Computed values

Cs2MoOBr5 [I4mm], +3% biaxial strain in the (001) plane, other dimensions held / PBEsol+U / maximum atom-resolved spin moment 0.970 μB
As2 B2 Ga1 Sb1 [Imm2, no. 44] / r2SCAN / unit-cell edge length a 3.639 angstrom / lattice parameter b 11.20 angstrom / unit-cell parameter c 5.260 angstrom / density 5.621 g/cc / average distance from each atom to its closest neighbor 2.179 angstrom
Al1 N3 Sc2 [I4/mmm, no. 139] / PET-MAD-S 1.6+D3(BJ) (machine-learned potential) (remark: without LO-TO splitting) / highest Γ-point phonon frequency 742 1/cm
Br2 Cd1 Cl2 K2 [I4/mmm, no. 139] / PBEsol (remark: without LO-TO splitting) / highest Γ-point phonon frequency 253 1/cm
Al3 In5 Pd4 [P-43m, no. 215] / PBEsol / bulk modulus 101 GPa
S2 Se1 Zn3 [Cc, no. 9] / LDA / average volume per atom 20 A^3/atom
Al1 As1 Ga3 N3 [Pm, no. 6] / r2SCAN / average nearest-neighbor distance at the 4-coordinate N site 2.015 angstrom
Mg3 Ru1 [P63/mmc, no. 194] / PBEsol / N(E) within ~0.2 eV of EF 0.596 states/eV per atom / Voigt–Reuss–Hill shear modulus 33.64 GPa / VRH Young's modulus 88.03 GPa / elastic tensor component C11 110.8 GPa / elastic tensor component C12 63.73 GPa / elastic tensor component C13 44.71 GPa
Co2 Rh1 Ti3 [P4/mmm, no. 123] / r2SCAN (remark: doubtful) / ΔHf -0.6 eV/atom
Al2 As1 Sb1 [I-42d, no. 122], biaxially strained by -1.2% in the (001) plane / PBEsol / average volume per atom 26 A^3/atom
Co4P4SeS3 [R3], +2.4% biaxial strain in the (10-10) plane / PBEsol (remark: without LO-TO splitting) / highest Γ-point phonon frequency 453 1/cm
As2 Ba1 Hf1 Ru1 [I-4m2, no. 119] / r2SCAN / average volume per atom 23 A^3/atom
Hf3 Sn2 Ti1 Zr2 [Fmmm, no. 69] / PBEsol / ΔHf -0.3 eV/atom
rock-salt CrN [Fm-3m, no. 225] / PBEsol+SOC / net magnetization 1.2 μB per atom
delafossite AgAlO2 [R-3m, no. 166], biaxially strained by +1.6% in the (0001) plane / r2SCAN0 / calculated VBM–CBM gap 3.9 eV [expt.: unstrained AgAlO2 (3-layer polytype, R-3m): band gap = 3.2 eV (powder, diffuse reflectance)]
gamma′-Pt3Al, biaxially strained by +1.6% in the (110) plane / HISS+SOC (remark: without LO-TO splitting) / highest Γ-point phonon frequency 220 1/cm
Al2 In3 N5 [I-4m2, no. 119] / HSE06 / average volume per atom 13 A^3/atom
calcium ferrite-type SrIn2O4, biaxially strained by -1.6% in the (001) plane / PBEsol / strain energy 5.343 meV/atom / direction-averaged in-plane stress σip (positive for tension) -4.137 GPa
Mg1 S1 Y3 [Pm-3m, no. 221] / r2SCAN / lowest zone-center optical phonon frequency (negative if imaginary) 99.61 1/cm
Ga3 N6 Sc2 Y1 [P-3m1, no. 164] / PBEsol (remark: without LO-TO splitting) / highest Γ-point phonon frequency 655 1/cm
C1 Zr1 [P6/mmm, no. 191] / LDA / N(E) within ~0.2 eV of EF 0.483 states/eV per atom
Hf1 La1 O6 Sr2 [C2/m, no. 12] / HSE06 / average volume per atom 16 A^3/atom
Hg1 Zr5 [P4/mmm, no. 123] / MS-PBEl / ΔHf -0.1 eV/atom
tetragonal SrCuO2, +1.2% [110] uniaxial strain / r2SCAN / N(E) within ~0.2 eV of EF 0.176 states/eV per atom / average electron speed at the Fermi level 6.845 10⁵ m/s / polarization-averaged intraband plasma energy 4.106 eV / bulk resistivity × MFP, directional mean 20.54 10⁻¹⁶ Ω m² / strain energy 1.559 meV/atom / applied uniaxial stress (σ > 0 for tension) 3.169 GPa
LaAu2Zn2 [I4/mmm] / r2SCAN / average volume per atom 21 A^3/atom
Cs1 S2 V1 [C2/c, no. 15], -2% [010] uniaxial strain / HSE06 / maximum atom-resolved spin moment 0.015 μB
Cs2SnCl2I2 [I4/mmm], -0.8% biaxial strain in the (100) plane / r2SCAN (remark: without LO-TO splitting) / highest Γ-point phonon frequency 113 1/cm
half-Heusler TiPdGe, biaxially strained by -0.75% in the (110) plane / HSE06 / average volume per atom 17 A^3/atom [expt.: unstrained TiPdGe (P-62m): volume = 15.52 Å³/atom (293 K, diffraction)]
Ga1 P3 Sb2 [R3, no. 146] / r2SCAN / lowest zone-center optical phonon frequency (negative if imaginary) -113.4 1/cm
Ca1 I1 N1 Sr1 [P63mc, no. 186] / PBEsol / effective mass of electrons 0.64 m₀
Mo1 Ta4 [I4/m, no. 87] / PBEsol / N(E) within ~0.2 eV of EF 1.049 states/eV per atom / Voigt–Reuss–Hill shear modulus 70.25 GPa / VRH Young's modulus 190.3 GPa / elastic tensor component C11 315.7 GPa / elastic tensor component C12 167.3 GPa / elastic tensor component C13 170.6 GPa
VS2 [P42/mnm] / PBEsol / density 3.817 g/cc / average distance from each atom to its closest neighbor 2.273 angstrom / unit-cell edge length a 5.659 angstrom / unit-cell parameter c 3.127 angstrom / average nearest-neighbor distance at the 3-coordinate S site 2.299 angstrom